Q: What does PET-OMat-S+D3(BJ) (machine-learned potential) give for In2GaPAs2 in I-4m2?
A: The shear modulus (Hill average) is 28.54 GPa, the Young's modulus (Hill average) is 74.11 GPa, the elastic constant C11 is 105.9 GPa, the elastic constant C12 is 27.90 GPa, the elastic constant C13 is 49.16 GPa and the elastic constant C33 is 87.53 GPa.

Q: What does PET-MAD-S 1.6 (machine-learned potential) give for rock salt NbC?
A: The shear modulus (Hill average) is 104.5 GPa, the Young's modulus (Hill average) is 269.5 GPa, the elastic constant C11 is 495.4 GPa, the elastic constant C12 is 71.99 GPa, the elastic constant C44 is 62.39 GPa and the Poisson's ratio (Hill average) is 0.289.
Experiment gives it a shear modulus of 198 GPa (room-temperature experiment of Brown et al. 1966), a Young's modulus of 580 GPa, a C11 of 620 GPa (rock salt, single crystal), a C12 of 200 GPa (rock salt, single crystal), a C44 of 150 GPa (rock salt, single crystal) and a Poisson's ratio of 0.21 (fcc).

Q: What does PET-OMat-S (machine-learned potential) give for PtCd2 in Fm-3m?
A: The shear modulus (Hill average) is 11.33 GPa, the Young's modulus (Hill average) is 32.49 GPa, the elastic constant C11 is 95.42 GPa, the elastic constant C12 is 75.31 GPa, the elastic constant C44 is 12.27 GPa and the Poisson's ratio (Hill average) is 0.434.

Q: What does DFT-PBEsol give for Ba2CaTi3O9 in P-3m1?
A: The shear modulus (Hill average) is 110.6 GPa, the Young's modulus (Hill average) is 276.1 GPa, the elastic constant C11 is 339.3 GPa, the elastic constant C12 is 107.7 GPa and the elastic constant C13 is 104.6 GPa.

Task: estimate the PET-OMat-S+D3(BJ) (machine-learned potential) result for In4SeS3 in P3m1.
Answer: shear modulus (Hill average) 15.44 GPa, Young's modulus (Hill average) 39.60 GPa, elastic constant C11 70.65 GPa, elastic constant C12 25.91 GPa, elastic constant C13 14.10 GPa and elastic constant C33 39.45 GPa

Q: What does SevenNet-l3i5 (machine-learned potential) give for Cu2ClBr in P3m1?
A: The shear modulus (Hill average) is 9.94 GPa, the Young's modulus (Hill average) is 27.85 GPa, the elastic constant C11 is 59.54 GPa, the elastic constant C12 is 42.19 GPa, the elastic constant C13 is 37.34 GPa and the elastic constant C33 is 71.10 GPa.

Task: estimate the DFT-PBEsol result for A-type La2O3.
Answer: shear modulus (Hill average) 43.67 GPa, Young's modulus (Hill average) 117.2 GPa, elastic constant C11 216.0 GPa, elastic constant C12 130.7 GPa and elastic constant C13 86.42 GPa

Task: estimate the MACE-MPA-0 (machine-learned potential) result for ZrCo2H4 in I41/a.
Answer: shear modulus (Hill average) 65.34 GPa, Young's modulus (Hill average) 173.4 GPa, elastic constant C11 254.0 GPa, elastic constant C12 129.4 GPa, elastic constant C13 118.6 GPa and elastic constant C33 263.8 GPa

Task: estimate the DFT-PBEsol result for K2CdZnAs2 in P-6m2.
Answer: shear modulus (Hill average) 19.43 GPa, Young's modulus (Hill average) 48.17 GPa, elastic constant C11 90.44 GPa, elastic constant C12 38.84 GPa, elastic constant C13 8.89 GPa and elastic constant C33 32.40 GPa

Q: What does DFT-PBEsol give for YAlO3 in Imma (remark: doubtful)?
A: The shear modulus (Hill average) is 103.7 GPa and the Young's modulus (Hill average) is 265.3 GPa.

Q: What does PET-OMat-S (machine-learned potential) give for HfZr2Fe in P4/mmm?
A: The shear modulus (Hill average) is 34.10 GPa, the Young's modulus (Hill average) is 92.27 GPa, the elastic constant C11 is 192.8 GPa, the elastic constant C12 is 58.41 GPa, the elastic constant C13 is 67.40 GPa and the elastic constant C33 is 169.1 GPa.

Task: estimate the PET-MAD-S 1.6 (machine-learned potential) result for CsCl-type CaPd in Pm-3m.
Answer: shear modulus (Hill average) 23.87 GPa, Young's modulus (Hill average) 63.57 GPa, elastic constant C11 91.82 GPa, elastic constant C12 48.59 GPa, elastic constant C44 25.50 GPa and Poisson's ratio (Hill average) 0.332

Q: What does PET-OMat-S (machine-learned potential) give for PdRuSi2 in P2_1/m?
A: The shear modulus (Hill average) is 81.95 GPa and the Young's modulus (Hill average) is 211.6 GPa.

Task: estimate the SevenNet-l3i5 (machine-learned potential) result for Hf2PtCu in P4/mmm.
Answer: shear modulus (Hill average) 31.28 GPa, Young's modulus (Hill average) 87.77 GPa, elastic constant C11 179.3 GPa, elastic constant C12 135.0 GPa, elastic constant C13 139.8 GPa and elastic constant C33 167.4 GPa

Q: What does MACE-MPA-0 (machine-learned potential) give for TaWMo2 in Cmm2?
A: The shear modulus (Hill average) is 117.3 GPa, the Young's modulus (Hill average) is 313.7 GPa, the Poisson's ratio (Hill average) is 0.337, the longitudinal speed of sound in a polycrystal is 5.822 km/s, the transverse speed of sound in a polycrystal is 2.887 km/s and the elastic Debye temperature is 379.6 K.

Task: estimate the MACE-MPA-0 (machine-learned potential) result for Hf4ZnPbC2 in P-6m2.
Answer: shear modulus (Hill average) 75.94 GPa, Young's modulus (Hill average) 190.4 GPa, elastic constant C11 257.8 GPa, elastic constant C12 102.3 GPa, elastic constant C13 68.68 GPa and elastic constant C33 187.9 GPa

Task: estimate the MACE-MPA-0 (machine-learned potential) result for Ta6Co7 μ phase.
Answer: shear modulus (Hill average) 77.12 GPa, Young's modulus (Hill average) 207.3 GPa, elastic constant C11 324.0 GPa, elastic constant C12 161.6 GPa, elastic constant C13 164.0 GPa and elastic constant C33 368.4 GPa

Q: What does DFT (LDA) give for CsBa2PCl2 in P-6m2?
A: The shear modulus (Hill average) is 13.41 GPa, the Young's modulus (Hill average) is 34.97 GPa, the elastic constant C11 is 46.42 GPa, the elastic constant C12 is 25.02 GPa and the elastic constant C13 is 18.42 GPa.

Q: What does PET-OMat-S (machine-learned potential) give for SrFeRu2O6 in Fm-3m?
A: The shear modulus (Hill average) is 45.65 GPa, the Young's modulus (Hill average) is 125.2 GPa, the elastic constant C11 is 234.0 GPa, the elastic constant C12 is 127.3 GPa, the elastic constant C44 is 41.13 GPa and the Poisson's ratio (Hill average) is 0.372.

Task: estimate the MACE-MPA-0+D3(BJ) (machine-learned potential) result for ScIn2GaO6 in R3.
Answer: shear modulus (Hill average) 69.85 GPa, Young's modulus (Hill average) 184.0 GPa, elastic constant C11 285.1 GPa, elastic constant C12 141.7 GPa, elastic constant C13 109.7 GPa and elastic constant C33 231.5 GPa

Task: estimate the MACE-MPA-0 (machine-learned potential) result for wurtzite InSb in P63mc (at 0.5 GPa).
Answer: shear modulus (Hill average) 17.76 GPa, Young's modulus (Hill average) 46.67 GPa, elastic constant C11 66.14 GPa, elastic constant C12 35.64 GPa, elastic constant C13 23.66 GPa and elastic constant C33 77.90 GPa
Experimentally, InSb (zincblende, F-43m) at ambient pressure has a shear modulus of 24.2 GPa (isotropic polycrystal average) and a Young's modulus of 61.9 GPa (isotropic polycrystal average).

Task: estimate the SevenNet-0 (machine-learned potential) result for B2 ScAg.
Answer: shear modulus (Hill average) 13.35 GPa, Young's modulus (Hill average) 37.82 GPa, elastic constant C11 84.25 GPa, elastic constant C12 71.50 GPa, elastic constant C44 21.78 GPa and Poisson's ratio (Hill average) 0.417

Q: What does DFT-PBEsol give for Li2PtH4 in I4/mmm?
A: The shear modulus (Hill average) is 16.39 GPa, the Young's modulus (Hill average) is 42.72 GPa, the elastic constant C11 is 93.68 GPa, the elastic constant C12 is 9.04 GPa and the elastic constant C13 is 13.35 GPa.

Task: estimate the PET-MAD-S 1.6+D3(BJ) (machine-learned potential) result for Zn2Cl3Br in P3m1.
Answer: shear modulus (Hill average) 13.47 GPa, Young's modulus (Hill average) 34.59 GPa, elastic constant C11 79.96 GPa, elastic constant C12 34.49 GPa, elastic constant C13 8.65 GPa and elastic constant C33 25.68 GPa